Computed values

formula & symmetry & case & functional & result & observed \\
\hline
CO2 & P42/mnm & at 4 GPa & LDA & single-crystal elastic constant C33 56.60 GPa; single-crystal elastic constant C44 23.54 GPa; Poisson's ratio from the Hill-averaged bulk and shear moduli 0.338 & CO2 (Pa-3) at ambient pressure: Poisson's ratio = 0.26 (80 K) \\
rhombohedral Cd$_3$Al$_2$O$_6$ & #160 & - & PBEsol & lowest zone-centre optic mode frequency (negative when imaginary) 21.02 1/cm & - \\
tetragonal K$_5$AgO$_2$Se & #123 & uniaxially strained by -2% along [001] & PBEsol & m$_h$* (harmonic average over directions) 1.929 m_0; ΔE vs. the undeformed cell 2.162 meV atom⁻¹; uniaxial stress (+ tensile, − compressive) -1.273 GPa & - \\
rhombohedral Zn$_6$S$_3$Se$_2$Te & #160 & - & Stillinger-Weber (force field) & lowest zone-centre optic mode frequency (negative when imaginary) 37.92 1/cm & - \\
rhombohedral C$_4$Cl$_3$CoO$_4$Si & #146 & uniaxial ε_[11$\bar{2}$0] = +1.5%, ε$_⊥$ = 0 & HSE06+D3 & nearest-neighbor distance averaged over all atoms 1.469 Å; shortest bond length from O to its first coordination sphere 1.136 Å; distance from O to its farthest first-shell neighbor 1.142 Å & - \\
hexagonal VIr$_7$ & #187 & - & r²SCAN & E$_f$ -0.23 eV atom⁻¹ & - \\
triclinic SrAg$_2$SnS$_3$Se & #1 & - & PET-OMat-S (machine-learned potential) & K$_0$ 29 GPa & - \\
triclinic C$_{10}$H$_4$O$_2$Se$_4$ & #2 & in the unit cell of C$_{10}$H$_4$O$_2$S$_4$ & HSE06+D3 & electron band mass 2.10 m_0 & - \\
trigonal YTiTaO$_6$ & #163 & - & PBEsol & E$_f$ -3.27 eV atom⁻¹ & - \\
Cs2AgCoCl6 & P-3m1 & - & r²SCAN & G$_{Hill}$ 5.63 GPa; aggregate Young's modulus Y (VRH) 14.42 GPa; single-crystal elastic constant C11 27.37 GPa; single-crystal elastic constant C12 7.66 GPa; single-crystal elastic constant C13 -0.08 GPa & - \\
cubic TiMoMn$_4$ & #216 & +0.8% (001) biaxial strain & MACE-MPA-0 (machine-learned potential) & ΔE vs. the undeformed cell 1.163 meV atom⁻¹; average in-plane stress (tensile positive) 1.839 GPa & - \\
orthorhombic AlGeNO$_2$ & #74 & - & r²SCAN & ρ$_{calc}$ 5.203 g/cm³; nearest-neighbor distance averaged over all atoms 1.881 Å; lattice constant a 5.271 Å; b-axis length 7.278 Å; unit cell dimension c 4.846 Å; average Al-site bond length (5 nearest neighbors) 1.983 Å & - \\